DFT results

tetragonal Fe3P [I-4, tetragonal] / revPBE+D3 / B0 212 GPa [measured: bulk modulus = 159 GPa (tetragonal schreibersite, powder, 300 K, synchrotron X-ray diffraction in diamond anvil cell)]
MAX-phase Cr2AlC / r2SCAN, Reuss's bound at 300 K / B0 153 GPa [measured: bulk modulus = 165 GPa (powder, synchrotron X-ray diffraction in diamond-anvil cell)]